- ScMgPdAu [F-43m]: r²SCAN V/N 17.6 Å³/atom
- C6H16Cl4MnN2 [P21/m]: r²SCAN+rVV10 V/N 10.0 Å³/atom; vs measured: volume 10.61 Å³/atom (296 K, diffraction)
- CrP2O7 [P-1]: r²SCAN+U V/N 12.0 Å³/atom
- Na3Fe5O9 [C2/c]: r²SCAN+U V/N 12.6 Å³/atom; vs measured: volume 12.59 Å³/atom (diffraction)
- Ca4Mg3In2 [P-3m1]: r²SCAN V/N 29.2 Å³/atom
- AgCoPdO4 [Imma]: r²SCAN+U V/N 11.2 Å³/atom
- C14H10Au2CuN6 [P21/c]: r²SCAN+rVV10 V/N 12.2 Å³/atom
- HfZr3Ge2C2 [P3m1]: r²SCAN V/N 16.4 Å³/atom
- SrNpBr6 [R-3]: r²SCAN+rVV10 V/N 34.9 Å³/atom
- Sc6Rh5Ir [Cmmm]: r²SCAN V/N 16.6 Å³/atom
- Ti2Al6Si [C2/m]: r²SCAN V/N 15.5 Å³/atom
- Ti2ReHg [P4/mmm]: r²SCAN V/N 16.7 Å³/atom
- YOsGeSi [P21/m]: r²SCAN V/N 18.5 Å³/atom
- LaMnO3 [P4/mbm]: r²SCAN+U V/N 12.0 Å³/atom; vs measured: LaMnO3 (Pnma): volume 12.14 Å³/atom (diffraction)
- GaHPo [Cm]: r²SCAN+rVV10 V/N 27.4 Å³/atom
- Sc3NiPd2Ga3 [P-62m]: r²SCAN V/N 16.5 Å³/atom